Lattice constant a: calculated and measured

quaternary Heusler VMnCoAl (F-43m). In the lab it is 5.805 Å (powder, room-temperature XRD refinement) and 5.804 Å (Y structure, powder, 300 K, XRD Rietveld refinement). Calculations give 5.733 Å with GGA-PBE.

LaPt3 (Pm-3m). Measurements give 4.074 Å (diffraction). Calculations give 4.166 Å with GGA-PBEsol and 4.215 Å with r²SCAN.

D022 Pd3In. In the lab it is 4.1 Å. Calculations give 4.085 Å with GGA-PBEsol and 4.124 Å with r²SCAN.

CsCl-type SrCd. In the lab it is 4.011 Å (CsCl type) and 4.003 Å (cubic). Calculations give 4.041 Å with r²SCAN, 4.068 Å with GGA-PBE and 3.978 Å with GGA-PBEsol.

SrPtSi3 (I4mm). In the lab it is 4.313 Å (X-ray powder diffraction). Calculations give 4.299 Å with GGA-PBEsol and 4.324 Å with r²SCAN.

Rb2NaCoF6 (Fm-3m). Experiment gives 8.42 Å (powder, X-ray diffraction). Calculations give 8.377 Å with r²SCAN.

BaAl2Si2O8 (P-3). Experiment gives 5.25 Å (X-ray diffraction). Calculations give 5.301 Å with r²SCAN, 5.294 Å with GGA-PBEsol and 5.292 Å with HSE.

Ruddlesden–Popper NaLaTiO4. In the lab it is 3.8 Å and 3.76 Å (tetragonal, X-ray diffraction). Calculations give 3.756 Å with r²SCAN and 3.749 Å with HSE.

alpha-ZnP2. Measurements give 5.074 Å (tetragonal), 5.08 Å (tetragonal), 5.07 Å (tetragonal) and 5.059 Å. Calculations give 5.027 Å with GGA-PBEsol and 5.059 Å with r²SCAN.

Ca2PtGe3 (P6/mmm). Experiment gives 8.452 Å (diffraction) and 8.45 Å. Calculations give 8.456 Å with r²SCAN.

tetragonal K2SnCl6. Experiment gives 7.058 Å (diffraction). Calculations give 7.182 Å with GGA-PBE, 6.914 Å with GGA-PBEsol and 6.972 Å with r²SCAN.

ZnI2 (P-3m1). Experiment gives 4.25 Å (CdI2 type). Calculations give 4.054 Å with rev-vdW-DF2 and 4.051 Å with HSE06+D3.

infinite-layer CaFeO2 (P4/mmm). In the lab it is 3.891 Å (diffraction). Calculations give 3.855 Å with GGA-PBE, 3.869 Å with r²SCAN and 3.782 Å with GGA-PBEsol.

KO3Br (R3m). In the lab it is 6.01 Å (295 K, powder X-ray diffraction). Calculations give 5.954 Å with r²SCAN, 5.927 Å with GGA-PBEsol and 6.049 Å with GGA-PBE.

Cr3Si-type Nb3Os. In the lab it is 5.136 Å (Cr3Si type (A15)) and 5.121 Å (A15). Calculations give 5.111 Å with GGA-PBEsol and 5.157 Å with GGA-PBE.

C15 LaCo2 (Fd-3m). Experiment gives 7.449 Å. Calculations give 7.333 Å with r²SCAN.